DFT results

Experiment gives Sc2Te3 (Fddd) a volume of 29.41 Å³/atom (298 K, diffraction). Calculations on Sc2Te3 in Immm, No. 71 with r2SCAN+rVV10 yield a V/N of 30.0 Å³/atom. With r2SCAN, we obtain for Ba2BN2Br in R-3m a V/N of 25.5 Å³/atom. Calculations on InNaO2 in R-3m, No. 166 with r2SCAN yield a V/N of 12.3 Å³/atom. When FeSiTi (Ima2) is measured, the volume is 13.23 Å³/atom (diffraction). Calculations on FeSiTi in P-62m, No. 189 with r2SCAN yield a V/N of 13.2 Å³/atom. Calculations on CaAgBi in P63mc with r2SCAN yield a V/N of 26.6 Å³/atom. With r2SCAN, we obtain for GeMo2Ni3 in P63/mmc, No. 194 (no spin) a V/N of 12.4 Å³/atom. Measurements on K2Zn(SO4)2·6H2O (P21/c) find a volume of 10.62 Å³/atom (diffraction). With r2SCAN+U+rVV10, we obtain for K2Zn(SO4)2·6H2O Tutton salt a V/N of 10.1 Å³/atom. Calculations on La3O6Sc in Ia-3, No. 206 with r2SCAN yield a V/N of 16.6 Å³/atom. Calculations on ordered Ge0.125Si0.875 in P-43m, No. 215 with HSE06 yield a V/N of 20.4 Å³/atom. With r2SCAN, we obtain for AlCNSi in Pmc21, No. 26 a V/N of 10.4 Å³/atom. Calculations on La3Ni2Cu3 in Cmcm with r2SCAN yield a V/N of 21.2 Å³/atom. Calculations on Ba4Nb3O10 in I4/mmm, No. 139 with r2SCAN yield a V/N of 14.8 Å³/atom. With r2SCAN, we obtain for 1T-S2Zr a V/N of 24.0 Å³/atom. Calculations on Au3InLi in Cm, No. 8 with r2SCAN yield a V/N of 17.4 Å³/atom. With r2SCAN+rVV10, we obtain for ordered InSb0.5As0.5 in P-4m2, No. 115 a V/N of 31.3 Å³/atom. Calculations on V13Rh3 in Pm-3m with r2SCAN yield a V/N of 13.2 Å³/atom.